Tm2Mn2O7 (Fd-3m): calculated and measured properties

### Highest zone-center phonon (calculated without LO-TO splitting)
| source | value | notes |
|---|---|---|
| r2SCAN+U | 727 cm⁻¹ | calculated |
| expt. | 597 cm⁻¹ | powder, Raman |

### Lattice constant a
| source | value | notes |
|---|---|---|
| PBE+U | 9.938 Å | calculated |
| expt. | 9.85 Å | 30 K, neutron powder diffraction |
| expt. | 9.852 Å | - |